- antifluorite Li$_{2}$Te (Fm$\bar{3}$m, No. 225): GGA-PBE average volume per atom 23.1 Å^3/atom [measured: volume = 22.93 Å³/atom (diffraction)]
- BaO$_{6}$SrTi$_{2}$ (Imm2, No. 44), (001) in-plane biaxial strain of +1.5%: GGA-PBE average volume per atom 13.2 Å^3/atom
- alpha-Sn, (001) in-plane biaxial strain of -1%: GGA-PBEsol average volume per atom 34.4 Å^3/atom [measured: unstrained Sn (Fd-3m): volume = 34.19 Å³/atom (diffraction)]
- cubic O$_{3}$W, (001) in-plane biaxial strain of +1%: GGA-PBE average volume per atom 14.4 Å^3/atom [measured: unstrained O3W (P21/c): volume = 13.24 Å³/atom (diffraction)]
- Fe$_{2}$Mn (P$\bar{3}$m1, No. 164), (0001) in-plane biaxial strain of -0.75%: GGA-PBE average volume per atom 11.2 Å^3/atom
- HfTi3O8 (C222), at 4 GPa: GGA-PBEsol average volume per atom 11.8 Å^3/atom
- HfSiC2 (P63mc): LDA average volume per atom 12.7 Å^3/atom
- LaBiScAlO6 (P42/m): MACE-MPA-0 (machine-learned potential) average volume per atom 12.2 Å^3/atom
- B$_{2}$F$_{8}$LiNa (Amm2, No. 38), (010) in-plane biaxial strain of -1%: PET-MAD-S 1.6 (machine-learned potential) average volume per atom 10.8 Å^3/atom
- V (Im$\bar{3}$m, No. 229), at p = 7.5 GPa: GGA-PBE average volume per atom 13.0 Å^3/atom [measured: V (Im-3m) at ambient pressure: volume = 13.85 Å³/atom (300 K, diffraction)]
- cubic HfO$_{3}$Pb (Pm$\bar{3}$m, No. 221): r²SCAN average volume per atom 14.1 Å^3/atom [measured: HfO3Pb (Pbam): volume = 13.97 Å³/atom (diffraction)]
- O$_{6}$Pb$_{2}$SnZr (P4/mmm, No. 123): LDA average volume per atom 13.6 Å^3/atom
- LaC$_{3}$O$_{6}$H$_{3}$ (R3m, No. 160): GGA-PBEsol average volume per atom 10.5 Å^3/atom
- F$_{12}$K$_{3}$Mn$_{2}$Rb (P$\bar{4}$m2, No. 115): PBE+U average volume per atom 16.8 Å^3/atom
- K6Na8Mn2O9 (P-3): PBE+U average volume per atom 17.6 Å^3/atom
- Mo$_{3}$S$_{6}$Te$_{2}$V (Pm, No. 6): LDA average volume per atom 18.7 Å^3/atom